Calculated properties

crystal, space group, system, theory, remark, result, measured
orthorhombic Cd7Cu, "Fmmm, no. 69", in the Ag7Cu lattice, PBEsol, -, avg. NN distance r_NN 2.742 Å; mean distance d_avg of the 12 nearest atoms from the Cd site 2.837 Å, -
C49 TiSi2, -, -, HSEsol, -, theoretical electronic band gap 0.00 eV, "band gap 0 eV (C49, metallic, no gap)"
TaMoRuNi5, Pmm2, -, r2SCAN-L, -, DOS near E_F (about ±0.2 eV) 1.176 states/eV per atom, -
hexagonal V5Ge3, "P6_3/mcm, no. 193", -, PBEsol+DMFT, -, max. long-lived d moment (PM state) 0.621 μ_B; instantaneous d-shell moment (maximum over sites) 2.031 μ_B; quasiparticle mass renormalisation 1.563, -
Bi2Sb4O8BrCl, I4/mmm, on the lattice of In2Sb4O8BrCl, PBEsol, -, second-order elastic constant C13 65.84 GPa; second-order elastic constant C33 141.0 GPa; second-order elastic constant C44 47.92 GPa; Poisson's ratio (Hill) 0.302; longitudinal sound velocity v_l (polycrystalline) 4.842 km/s; polycrystalline shear wave velocity 2.580 km/s, -
orthorhombic C2N2S, "Pbca, no. 61", -, r2SCAN0, -, theoretical electronic band gap 5.93 eV, -
alpha-CF4, -, P = 1 GPa, rVV10, -, CBM effective mass 0.66 m_e, -
trigonal InAlBAs3, "P3m1, no. 156", "P3m1-ordered, unlike-pair fraction 50%", r2SCAN, -, V/N 21.4 Å^3/atom, -
Ag2Sb2MnTe6, C2/m, -, PBEsol, -, frequency of the lowest Γ-point optical mode (negative values denote imaginary frequencies) 36.10 cm⁻¹, -
α-SnSe, -, applied [100]–[010] shear of +3.6%, LDA (VWN), -, hole effective mass m_h* harmonically averaged over directions 0.297 m_e, "unstrained SnSe (orthorhombic, Pnma): hole mass 0.15 m_e (density-of-states)"
C3I3P3, R-3c, at 3 GPa, LDA, -, hole effective mass m_h* harmonically averaged over directions 0.660 m_e, -
trigonal BaCdIrZn6, "P3m1, no. 156", -, PET-OMat-S (machine-learned potential), -, frequency of the lowest Γ-point optical mode (negative values denote imaginary frequencies) 50.40 cm⁻¹, -
trigonal CsHgGaF6, "P312, no. 149", applied [11-20]–[1-100] shear of +4.5%, SCAN0, -, theoretical electronic band gap 6.21 eV, -
cubic Sr4Te3S, "Pm-3m, no. 221", uniaxial [001] strain of +1%, LDA, -, V/N 33.0 Å^3/atom, -
orthorhombic USb2, "Pnma, no. 62", -, AM05, doubtful: it includes the strain energy of another functional's geometry, E_f -0.13 eV/atom, "USb2 (Cu2Sb type, P4/nmm): formation enthalpy -41.5 kcal/mol (298 K)"
Ti2MnIr2CoAl2, P-4m2, -, MACE-MPA-0 (machine-learned potential), -, Hill-averaged shear modulus G_H 90.81 GPa; VRH Young's modulus 234.5 GPa; second-order elastic constant C11 332.8 GPa; second-order elastic constant C12 84.81 GPa; second-order elastic constant C13 152.9 GPa; second-order elastic constant C33 241.5 GPa, -
cubic NbCo2Si, "Fm-3m, no. 225", -, r2SCAN, -, net magnetization 0.73 μB per atom, -
C17H22B10, P-1, at 1.5 GPa, rVV10, doubtful, lattice parameter a 6.511 Å; unit cell dimension c 12.11 Å; ΔV/V_0 -8.011 %, "C17H22B10 (P-1): a = 6.971, b = 11.76, c = 12.98 Å (single crystal, 293 K, single-crystal X-ray diffraction, on the paper's own axes)"
tetragonal Cu8Co, "I4/mmm, no. 139", -, PET-OMat-S (machine-learned potential), without LO-TO splitting, top zone-centre optical mode 237 cm⁻¹, -
hexagonal LuV2, "P6/mmm, no. 191", -, HSE06, -, theoretical electronic band gap 0.00 eV, -
oxammite (C2H10N2O5), -, -, HSE06+D3(BJ), -, theoretical smallest valence-to-conduction band gap at the same k-point 5.091 eV, -
1T-PtS2, "P-3m1, no. 164", -, HSE06+D3(BJ), -, theoretical electronic band gap 1.15 eV, band gap 0.95 eV (layer-type structure)
PtIrNi2Al4, Amm2, -, r2SCAN, -, crystallographic density D_x 9.879 g/cm3; avg. NN distance r_NN 2.530 Å; lattice parameter a 2.939 Å; lattice constant b 5.890 Å; unit cell dimension c 11.90 Å; mean distance d_avg of the 8 nearest atoms from the Ir site 2.582 Å, -
C6H11F6N2P, P21/c, -, r2SCAN+D3(BJ), -, CBM effective mass 3.63 m_e, -